Simulation summary

formula	space group	case	theory	remark	result	experimental value
Fe2BaS3	Cmcm	(110) surface plane, 13.2 Å film	DFT-PBEsol	doubtful	theoretical band gap 0.00 eV	bulk Fe2BaS3 (Cmcm): band gap 0.16 eV (Arrhenius fit of resistivity)
hexagonal La2O3	-	(0001) surface plane, 18.1 Å film	DFT-r2SCAN	-	ionization energy 5.70 eV	-
PdPtSi2	Pmc2_1	(010) surface plane, 12.2 Å film	DFT-PBE	-	surface energy 1.86 J/m²	-
Fe3Si	Fm-3m	(110) surface plane, 5.9 Å film	DFT-PBE	-	magnetic moment 1.59 μB per atom	-
InPd2Sr2	C2/c	-	DFT-r2SCAN	-	density of states within about 0.4 eV of the Fermi level 0.435 states/eV per atom	-
α-NiS	P63/mmc	(11-20) surface, 3.4 Å film	DFT-PBE	-	surface energy 0.22 J/m²	-
TaMoSe4	P-6m2	neutral Se-on-Mo antisite, 24-atom cell, from the pure elements	PBE+D3(BJ)	-	formation energy 4.48 eV	-
Ge3Si3N8	P-6	S substituting for N (next to 1 Ge and 2 Si), 1 in 24	WC	-	theoretical widest gap near the Fermi level 2.006 eV; theoretical gap between filled and empty levels 0.000 eV	-